Calculated properties

crystal	space group	case	method	remark	result	experiment
BaCuNiF6	C2, monoclinic	-	PBEsol+DMFT	-	maximum dynamically screened moment of a d shell in the paramagnetic state 1.927 μB; largest unscreened (instantaneous) d-shell local moment 1.945 μB	-
FeV2InN	P4/mmm, tetragonal	on the lattice of FeCo2InN	rMGGAC	-	average DOS within approximately ±0.2 eV of the Fermi level 0.611 states/eV per atom; spin polarisation near the Fermi level -35.50 %; highest spin moment of any atom 2.246 μB	-
NbMoSi	Pnma, orthorhombic	at 10 GPa	DFT (PBEsol)	-	volume per atom 14.6 Å³/atom	-
C2H3N	P21/c, monoclinic	at 6 GPa	DFT-LDA	-	volume per atom 7.1 Å³/atom	C2H3N (P21/c) at ambient pressure: volume = 11.06 Å³/atom (201 K, diffraction)
Ga2Al4P5As	P3m1	-1.5% biaxial strain in the (0001) plane	HSE06 hybrid DFT	-	a 3.831 Å; lattice parameter c 19.19 Å; density ρ 3.249 g cm⁻³; mean nearest-neighbor separation 2.357 Å; shortest bond length from Al to its first coordination sphere 2.352 Å; maximum first-shell Al–neighbour separation r_max 2.390 Å	-
C10H10Br2N2Pd	C2/m, monoclinic	-1% biaxial strain in the (100) plane	r2SCAN+rVV10	-	maximum first-shell H–neighbour separation r_max 1.085 Å; (100) out-of-plane strain 1.297 %	-
K2TlInSb2	Cm	-	LAK	-	E_form -0.41 eV per atom	-
PdSi2	I4/mmm, tetragonal	-	OFR2	-	volume per atom 14.9 Å³/atom	-
ordered Zr0.5Ti2.5C2	P3m1, trigonal	-	DFT-LDA	-	average DOS within approximately ±0.2 eV of the Fermi level 0.315 states/eV per atom	-
In3GaAl2As6	Cm	+2.4% biaxial strain in the (001) plane	r2SCAN meta-GGA	-	calculated minimum direct band gap 0.614 eV	-
TaNb2SiC4	P3m1, trigonal	P3m1 order with 40% unlike pairs	DFT (PBEsol)	-	average DOS within approximately ±0.4 eV of the Fermi level 0.413 states/eV per atom	-
TiAl7	Fm-3m, cubic	+2% biaxial strain in the (001) plane, other dimensions held	EAM (force field)	-	E(ε) − E(0) 8.579 meV per atom; average in-plane normal stress (+ tensile, − compressive) 3.904 GPa	-
Cs2RuF6	P-3m1, trigonal	-	SevenNet-l3i5 (machine-learned potential)	-	volume per atom 19.7 Å³/atom	-
ordered KSn2Se0.5S3.5	P1, triclinic	+1% biaxial strain in the (010) plane	r2SCAN meta-GGA	-	calculated band-gap energy 2.04 eV	-
CdZn5Se2Te4	P3m1	on the lattice of MgZn5Se2Te4	DFT (PBEsol)	doubtful: the gap is so narrow that the bands may be inverted	electron band mass 0.08 m_0	-
Sc2PtAl4Pb2	I4/mmm	-	DFT (PBEsol)	-	volume per atom 20.1 Å³/atom	-
MgAuSb	P63mc, hexagonal	-	MACE-MPA-0 (machine-learned potential)	-	lowest q = 0 optical phonon frequency ν_opt (minus sign if imaginary) 27.46 cm-1	-
NbPd2	Immm, orthorhombic	+1% uniaxial strain along [100]	r2SCAN+D3(BJ)-ATM+SOC	-	average DOS within approximately ±0.2 eV of the Fermi level 0.598 states/eV per atom; Fermi velocity averaged over the Fermi surface 5.451 10⁵ m/s	-
InAlPAs	Pmm2	-	GLLB-SC	-	directional harmonic mean hole mass ⟨1/mh*⟩⁻¹ 0.248 m_0	-
Rb3TeO3F3	R3, rhombohedral	-	DFT (PBEsol)	-	B0 33 GPa	-
C4H5IN2O	P-1, triclinic	at 8 GPa	r2SCAN+D3(BJ)	-	volume per atom 9.0 Å³/atom	C4H5IN2O (P-1) at ambient pressure: volume = 12.42 Å³/atom (296 K, diffraction)
YRh2AlGe	P4/nmm	-	M11-L	-	average DOS within approximately ±0.2 eV of the Fermi level 0.515 states/eV per atom	-
Zn5Al2	C2/c, monoclinic	-	r2SCAN meta-GGA	-	density ρ 5.998 g cm⁻³; mean nearest-neighbor separation 2.674 Å; a 12.14 Å; lattice constant b 4.690 Å; lattice parameter c 7.412 Å; β angle of the conventional unit cell 91.74 deg	-
hexagonal SrNiO3	P63/mmc, hexagonal	at 9 GPa	TASK	-	calculated minimum direct band gap 1.876 eV	-